KMnF4 (P21/c): theory against experiment

### Curie-Weiss temperature
| source | value | notes |
|---|---|---|
| r2SCAN+U | 60 K | calculated |
| expt. | -27 K | powder, magnetic susceptibility |
| expt. | -45 K | powder, magnetic susceptibility |

### Volume
| source | value | notes |
|---|---|---|
| DFT (r2SCAN) | 14.18 Å³/atom | calculated |
| MACE-MPA-0 (machine-learned potential) | 15.58 Å³/atom | calculated |
| r2SCAN+U | 14.22 Å³/atom | calculated |
| DFT (PBEsol) | 14.26 Å³/atom | calculated |
| hybrid DFT (HSE06) | 14.71 Å³/atom | calculated |
| r2SCAN+rVV10 | 13.83 Å³/atom | calculated |
| expt. | 14.15 Å³/atom | 293 K, diffraction |
| expt. | 14.23 Å³/atom | diffraction |